We ran PBE+D3 on rhombohedral MgO2Zn (R3m, rhombohedral) and found that its calculated bandgap energy is 1.7 eV. As measured, MgO2Zn (alloy, P63mc) has a band gap of 4.5 eV (film).
When rhombohedral Li2NbO6Ta (R3, rhombohedral) (+1% biaxial strain in the (0001) plane) is calculated with PBE, the calculated bandgap energy is 3.5 eV.
When Al2AsP (P-4m2) is calculated with HSE06, the calculated bandgap energy is 2.1 eV.
We ran rev-vdW-DF2 on orthorhombic BrClCu (Imm2, orthorhombic) and found that its calculated bandgap energy is 0.0 eV.
We ran HSE06@PBE on trigonal C6Si5Sn (P3m1, trigonal) and found that its calculated bandgap energy is 1.6 eV.
We ran GW (G₀W₀@PBEsol) on ScAlN2 (P3m1) (at 5 GPa) and found that its calculated bandgap energy is 4.5 eV.
We ran LDA on monoclinic O4SiTi (C2, monoclinic) (+1% biaxial strain in the (001) plane) and found that its calculated bandgap energy is 3.6 eV.
We ran PBEsol on monoclinic Ir2PdPtSi4 (Pm, monoclinic) (-0.8% biaxial strain in the (001) plane) and found that its calculated bandgap energy is 0.0 eV.
We ran WC on orthorhombic Si8TaV2Zr (C222, orthorhombic) and found that its calculated bandgap energy is 0.0 eV.
We ran optB88-vdW on Hf2TiSiO8 (I-4m2) (+2.4% uniaxial strain along [110], other dimensions held) and found that its calculated bandgap energy is 3.5 eV.
We ran rSCAN on tetragonal PtTaZnZr (P4mm, tetragonal) and found that its calculated bandgap energy is 0.0 eV.
We ran PBEsol on Zn3BiPAs2 (P-6m2) and found that its calculated bandgap energy is 0.0 eV.
We ran HSE06@PBE on rhombohedral Al4C3 (R-3m) (+1.6% biaxial strain in the (0001) plane) and found that its calculated bandgap energy is 2.3 eV. Measurements on unstrained Al4C3 (R-3m) find a band gap of 2.3 eV (single crystal, optical absorption).
When orthorhombic CoCrFeNi (Pmm2, orthorhombic) is calculated with r²SCAN (remark: doubtful), the calculated bandgap energy is 0.0 eV.
We ran PBE0@PBE on orthorhombic O3W (Cmcm, orthorhombic) and found that its calculated bandgap energy is 3.6 eV. Experimentally, O3W (monoclinic) has a band gap of 2.6 eV (approximate value).
When Hg2Cd2S3Se (P3m1) (-1% biaxial strain in the (11-20) plane) is calculated with revTPSS, the calculated bandgap energy is 0.0 eV.